Calculated properties

GaZr2C (space group No. 160) / SevenNet-0 (machine-learned potential) / average volume per atom 17.4 Å³ per atom
AuAgTi2 (space group No. 25), (3,3) superlattice / r²SCAN / average volume per atom 17.0 Å³ per atom
Zn2SeS (space group No. 115), (1,1) superlattice / LDA / directional harmonic mean hole mass ⟨1/mh*⟩⁻¹ 0.262 m0
YScTa2Ir4Sb4 (space group Pm), 1 + 1 superlattice / PBEsol (remark: doubtful: the result may have an error that comes from the set-up or the analysis) / directional harmonic mean hole mass ⟨1/mh*⟩⁻¹ 0.720 m0
AuCeGe (space group No. 186) / r²SCAN (remark: doubtful: it includes the strain energy of another functional's geometry) / formation enthalpy -0.80 eV/atom
BaGaSb (space group P3m1) / r²SCAN / average volume per atom 32.4 Å³ per atom
NiVGe (space group No. 187) / PBEsol / formation enthalpy -0.33 eV/atom
CoMnN2 (space group No. 115), (1,1) superlattice / HSE03 / density of states within about 0.4 eV of the Fermi energy 0.377 states/eV per atom
BiSbNb2O8 (space group No. 8), (1,1) superlattice / WC / calculated band gap 1.80 eV
RhSnPb (space group Pba2), 2 + 2 superlattice / MACE-MPA-0 (machine-learned potential) / GH 29.52 GPa / Hill Young's modulus EH 78.86 GPa / ν (Hill average) 0.336 / polycrystalline longitudinal elastic wave velocity vl 3.344 km/s / vt (polycrystal) 1.664 km/s / Debye temperature (elastic) 197.6 K
SnO2 (space group No. 137) / rigid-ion Morse (force field) / average volume per atom 11.8 Å³ per atom [measured: SnO2 (P42/mnm): volume 11.91 Å³/atom (diffraction)]
HgP2 (space group No. 194) / PBEsol / lattice parameter along the a axis 3.237 Å / calculated density 6.819 g/cm3 / average nearest-neighbour interatomic distance 2.578 Å / mean bond length at the P site for 3-fold coordination 2.249 Å
GdAsO4 (space group No. 141) / PBEsol / calculated band gap 3.65 eV
Sn2Ir2SeS (space group No. 7), (2,2) superlattice / r2SCAN+SOC / average volume per atom 19.6 Å³ per atom
Zn2CdSeTe2 (space group No. 21) / r²SCAN / formation enthalpy -0.47 eV/atom
La2CoPdGe4Si2 (space group P4mm), 2 + 2 superlattice / PBEsol / formation enthalpy -0.73 eV/atom
AlTiNa2Te4 (space group No. 164), (1,1) superlattice / r²SCAN / average volume per atom 26.9 Å³ per atom
Ga6CdLiCa2 (space group No. 115), (1,1) superlattice / rev-vdW-DF2 / density of states within about 0.4 eV of the Fermi energy 0.314 states/eV per atom
AgCuY2Sr2SeSTe4 (space group No. 38), (1,1) superlattice / sX-LDA / calculated band gap 1.24 eV
Pt8CeLa (space group No. 123), (1,1) superlattice / HSE03 / calculated band gap 0.00 eV
GaAlZnV (space group No. 119), (3,3) superlattice / PBEsol / formation enthalpy -0.16 eV/atom
In2SeS (space group No. 123), (1,1) superlattice / MACE-MPA-0 (machine-learned potential) / incompressibility 28 GPa
Cu2C2N2SeS (space group No. 7), (2,2) superlattice / r²SCAN / directional harmonic mean hole mass ⟨1/mh*⟩⁻¹ 0.625 m0
ZnGePSb (space group No. 9) / HSE06 / average volume per atom 23.9 Å³ per atom